Calculated properties

Compound & Symmetry & System & Functional & Remark & Result & experimental value \\
\hline
NbZr$_{4}$C$_{3}$N$_{2}$ & Imm2 & - & rSCAN & doubtful: it includes the strain energy of another functional's geometry & energy of formation -1.37 eV/atom & - \\
NbTaAl$_{2}$O$_{8}$ & Immm & - & SevenNet-0 (machine-learned potential) & - & volume 10.6 Å³/atom & - \\
Ga$_{2}$CdS$_{4}$ & C2 & - & r2SCAN & - & hole mass (harmonic mean over directions) 0.535 m_e & Ga2CdS4 (I-4): hole mass = 0.59 m_e (single crystal, 10 K, analysis of measured exciton spectra) \\
MgSiN$_{2}$ & P3m1 & - & RPBE & - & volume 11.4 Å³/atom & - \\
SnGe$_{2}$SeTe$_{2}$ & P3m1 & (11$\bar{2}$0) slab, 6.4 Å slab & LDA & doubtful: the cell's symmetry or starting geometry may have kept it from a lower structure & ionization energy 4.87 eV & - \\
Zn$_{3}$Mg$_{3}$TeSe$_{5}$ & P31m & - & PBEsol & - & energy of formation -0.88 eV/atom & - \\
ZnCd$_{4}$Se$_{5}$ & Cm & - & PBEsol & - & density 5.643 g/cm³; mean distance to the nearest neighbour 2.554 Å; lattice constant a 14.03 Å; lattice constant b 4.221 Å; lattice constant c 10.37 Å; β of the conventional cell 119.3 ° & - \\
Ba2NbRuO6 & Fm-3m & - & PW91 & - & net moment 0.10 μB/atom & - \\
villiaumite (NaF) & - & (001) slab, 13.9 Å slab & LDA & - & computed band gap 5.81 eV & bulk NaF (Fm-3m): band gap = 11.5 eV \\
GaTlSeS & Fmmm & - & HSEsol & - & computed band gap 0.89 eV & - \\
beta-Ge$_{3}$N$_{4}$ & P6$_{3}$/m & - & PBEsol & - & volume 12.4 Å³/atom & - \\
CrBr3 & - & sheet & r2SCAN & - & largest spin moment on one atom 3.061 μB & - \\
MoWS$_{4}$ & P$\bar{6}$m2 & Se$_{S}$ defect (next to 3 W), 1 in every 16 substituted & HSE06 & - & computed widest gap near the Fermi level 1.357 eV; computed gap between filled and empty levels 1.357 eV & undoped MoWS4 (alloy, P63/mmc): band gap = 1.4 eV (photoluminescence at ambient conditions) \\
MgGeN$_{2}$ & P3m1 & (11$\bar{2}$0) slab, 8.0 Å slab & HSE06@PBE & - & ionization energy 5.81 eV & - \\
Al$_{2}$CuAg & P4mm & Li$_{Ag}$ defect, 25% Li doping & rev-vdW-DF2 & - & density of states within about 0.4 eV of the Fermi level 0.341 states/eV per atom & - \\
scheelite-type HfSiO$_{4}$ & I4$_{1}$/a & (001) slab, 10.5 Å slab & RPBE & - & ionization energy 7.19 eV & - \\